Calculated properties

## FePtNi6 (Pmm2, no. 25)
PBEsol results
formation energy: -0.05 eV/atom

## Cs2CdPbH6 (Fm-3m, no. 225)
PET-MAD-S 1.6 (machine-learned potential) results
formation energy: -0.01 eV/atom

## WC-type MoP
PBE results
formation energy: -0.68 eV/atom

## Mg2ZnCl6 (C2/m, no. 12)
PET-OMAD-S+D3(BJ) (machine-learned potential) results
formation energy: -1.74 eV/atom

## Sr2ZrSnO6 (P4/mmm)
LDA results
formation energy: -3.14 eV/atom

## MgSnO2 (P4/nmm, no. 129)
SevenNet-l3i5+D3(BJ) (machine-learned potential) results
formation energy: -1.85 eV/atom

## Ru3Ni2Ge2Si3 (Cmmm, no. 65)
LDA results
remark: doubtful: it includes the strain energy of another functional's geometry
formation energy: -0.44 eV/atom

## TiCu (P-6m2, no. 187)
r2SCAN results
formation energy: 0.15 eV/atom
measured: TiCu (P4/nmm): formation enthalpy -19.2 kJ/mol (powder, high-temperature calorimetry)

## Ti2HfCN2 (P3m1, no. 156)
PBEsol results
formation energy: -1.62 eV/atom

## PtCu3Al8 (C2)
SevenNet-0 (machine-learned potential) results
formation energy: -0.34 eV/atom

## Sr3Ga2O5Cl2 (I4/mmm)
r2SCAN+D3(BJ) results
remark: doubtful: it includes the strain energy of another functional's geometry
formation energy: -2.74 eV/atom

## rutile-type ZrO2
SevenNet-0 (machine-learned potential) results
formation energy: -3.33 eV/atom
measured: ZrO2 (monoclinic, P21/c): formation enthalpy -261.5 kcal/mol (298 K)

## Ag4CuAl5 (P-6m2, no. 187)
r2SCAN+rVV10 results
remark: doubtful: it includes the strain energy of another functional's geometry
formation energy: -0.04 eV/atom

## TlBiMo2O6 (Pmm2, no. 25)
LDA results
remark: doubtful: it includes the strain energy of another functional's geometry
formation energy: -1.66 eV/atom

## Hf2VN3 (P-3m1, no. 164)
PBEsol results
remark: doubtful: it includes the strain energy of another functional's geometry
formation energy: -1.67 eV/atom

## Ti3GeO8 (Cm, no. 8)
SevenNet-0 (machine-learned potential) results
formation energy: -2.70 eV/atom

## PdZrP2 (P4/nmm, no. 129)
SevenNet-0 (machine-learned potential) results
formation energy: -0.86 eV/atom

## Ti2Pt3S2Se8 (P-3m1)
PBE+D3(BJ) results
formation energy: -0.70 eV/atom

## ordered InSbS1.5Te1.5 (Cm, no. 8)
PET-OMat-S (machine-learned potential) results
formation energy: -0.24 eV/atom

## Ta3Hf4VSi8 (Pmm2, no. 25)
r2SCAN+D3(BJ) results
formation energy: -0.37 eV/atom

## NaBe3FeF9 (P-6c2, no. 188)
PBE+U results
formation energy: -3.29 eV/atom

## Sc2ZrAs2Se2 (Pmmm, no. 47)
PBEsol results
formation energy: -1.28 eV/atom

## ordered In0.6Al0.4P (R3m, no. 160)
PBE results
formation energy: -0.37 eV/atom

## ZrSiC2 (P63mc, no. 186)
r2SCAN results
formation energy: -0.10 eV/atom

## Ge2InGaTe5 (P3m1, no. 156)
PBEsol results
remark: doubtful: it includes the strain energy of another functional's geometry
formation energy: -0.18 eV/atom

## CoRuGeSi (Pmn21, no. 31)
LDA results
formation energy: -0.43 eV/atom

## V2NbTa2C5 (Imm2, no. 44)
r2SCAN results
formation energy: -0.63 eV/atom

## B1 LaTe
PET-MAD-S 1.6 (machine-learned potential) results
formation energy: -1.85 eV/atom
measured: formation enthalpy -279.2 kJ/mol, or -1.447 eV/atom (298 K, Knudsen effusion mass spectrometry)

## KLaHf2O6 (Fm-3m, no. 225)
PBE results
formation energy: -3.22 eV/atom

## melilite-type Sr2MgSi2O7
PBE+D3(BJ) results
remark: doubtful: it includes the strain energy of another functional's geometry
formation energy: -3.08 eV/atom
measured: formation enthalpy -921.74 kcal/mol (298 K)

## Cs2LiFeF6 (P-3m1, no. 164)
PBE+U results
formation energy: -2.97 eV/atom

## Fe2CoNi (Imm2, no. 44)
LDA results
remark: doubtful: it includes the strain energy of another functional's geometry
formation energy: 0.12 eV/atom